Computed values

Y3Ru2Ni [P4/mmm] by GGA-PBEsol → DOS within ~0.2 eV of E_F 0.374 states/eV per atom, Hill-averaged shear modulus G_H 48.57 GPa, E_VRH 127.5 GPa, elastic stiffness constant C11 205.2 GPa, elastic stiffness constant C12 65.83 GPa, elastic stiffness constant C13 71.40 GPa
V2AlF9 [P-3m1], manganese dopant on a vanadium site, 1 of 6 replaced by r²SCAN → net spin magnetization integrated over the cell 14 Bohr magnetons, largest atomic spin magnetic moment 4.207 Bohr magnetons
La2Ru2Al [Immm], neutral lanthanum antisite on the aluminum site, 35 atoms per supercell, pure elements as reference by PET-OMAD-S (machine-learned potential) → formation enthalpy 0.37 eV
YPd4Ga8 [C2/m], neutral vacancy on the gallium sublattice (14-fold site), 26 atoms per supercell, pure elements as reference by rMS-RPBEl (remark: doubtful: it includes the strain energy of another functional's geometry) → formation enthalpy 1.14 eV
ordered Mg0.25Zn0.75S0.5Se0.5 [Pm], neutral magnesium antisite on the zinc site (site 3 of 3), supercell of 32 atoms by PBEsol+D3(BJ) → computed widest band gap in the vicinity of the Fermi level 1.793 eV, computed highest occupied to lowest unoccupied eigenvalue gap 1.793 eV
KMnF3 [P21/m], (100) surface, 8.8 Å film by GGA-PBEsol (remark: not the ground state) → surface energy σ 0.42 J m⁻²
Mg2NiO3 [P-3m1], (11-20) surface, 6.0 Å film by r2SCAN+rVV10 → E_vac − E_VBM 4.30 eV
ZrW2MoN2 [P4mm] by GGA-PBEsol → E_f -0.25 eV per atom
Zn4SeTe3 [P3m1] by GGA-PBEsol → elastic stiffness constant C13 29.62 GPa, elastic stiffness constant C33 104.4 GPa, elastic stiffness constant C44 20.04 GPa, ν_H 0.301
NiGeO3 [R-3], (11-20) facet, 9.9 Å thick film by HSE → E_vac − E_VBM 8.03 eV
ordered Na0.8Li0.2I [Immm] by HSE → average volume per atom 32.7 A^3/atom
spinel Mg2VO4, platinum dopant on a vanadium site, 1 of 4 replaced by HSE → DOS within ~0.4 eV of E_F 0.000 states/eV per atom, net spin magnetization integrated over the cell 5 Bohr magnetons, largest atomic spin magnetic moment 1.557 Bohr magnetons
ordered In0.5Al0.5P0.5Sb0.5 [Pmm2], neutral phosphorus antisite on the indium site (site 2 of 3), supercell of 24 atoms by HSE → computed widest band gap in the vicinity of the Fermi level 0.304 eV, computed highest occupied to lowest unoccupied eigenvalue gap 0.304 eV, net spin magnetization integrated over the cell 0.000 Bohr magnetons, largest atomic spin magnetic moment 0.000 Bohr magnetons
Ir2BiO6 [P-31m], (11-20) facet, 10.6 Å thick film by r²SCAN (remark: not the ground state) → WF 5.70 eV
ordered GeS1.5Se0.5 [Cm], arsenic dopant on a selenium site, 1 of 6 replaced by HSE06+D3(BJ) (remark: doubtful: it includes the strain energy of another functional's geometry) → energy of substitution 1.55 eV
PdTe2 [P-3m1], I substituting for Te, 5.56% I by HSE → DOS within ~0.4 eV of E_F 0.393 states/eV per atom
Hf3Zr3GaBi2 [P-62m] by DFT-LDA → DOS within ~0.4 eV of E_F 0.417 states/eV per atom
Co2Pd2Ni5 [C2/m], (100) facet, 5.1 Å thick film by HSE (remark: doubtful: it includes the strain energy of another functional's geometry) → surface energy σ 1.64 J m⁻²
NbIn [I4/mmm], neutral nitrogen in an interstitial position, supercell of 24 atoms by r2SCAN+SOC → DOS within ~0.4 eV of E_F 0.532 states/eV per atom
GaAlSb2 [I-42d] by PET-OMAD-S+D3(BJ) (machine-learned potential) → E_f -0.05 eV per atom
CaZr3N4 [P6_3/mmc], neutral vacancy on the zirconium sublattice (site 2 of 2), supercell of 48 atoms by BEEF-vdW → DOS within ~0.4 eV of E_F 0.217 states/eV per atom
Ca3Pt2Ge3 [P2_1/m], neutral vacancy on the calcium sublattice (9-fold site), 32 atoms per supercell, pure elements as reference by GGA-PBEsol → formation enthalpy 2.88 eV
Ba5Mg4In4 [C2/m], (101) surface, 14.1 Å film by GGA-PBEsol → DOS within ~0.2 eV of E_F 0.853 states/eV per atom
rhombohedral Al4C3 [R-3m] by revM11 → computed widest band gap in the vicinity of the Fermi level 7.139 eV, computed highest occupied to lowest unoccupied eigenvalue gap 7.139 eV [experimental value: band gap = 2.3 eV (single crystal, optical absorption)]